First-principles data

## Ca2ZnF8 [P-1]
r2SCAN results
shear modulus: 24.3 GPa
Young's modulus: 65.2 GPa
Poisson ratio: 0.34
density: 3.38 g/cm³
hydrostatic bulk modulus: 66.3 GPa
universal anisotropy index: 2.0

## C12H4Cl8CrN2 [C2/c]
r2SCAN+rVV10 results
electrons per atom (filled shells, H 1s): 0.7
band centre from the valence band top (filled shells, H 1s): -6.07 eV
electrons per atom (filled shells, Cl 3p): 5.1
band centre from the valence band top (filled shells, Cl 3p): -3.09 eV

## intermetallic Mg₂AgZn₁₆ [No. 160]
r2SCAN results
mean Bader charge (Mg): 1.60 e
mean Bader charge (Ag): -0.43 e
mean Bader charge (Zn): -0.17 e

## C₆H₁₃O₃PSe [No. 9]
r2SCAN+rVV10 results
volume: 9.8 Å³ per atom
measured: volume = 10.21 Å³/atom (150 K, diffraction)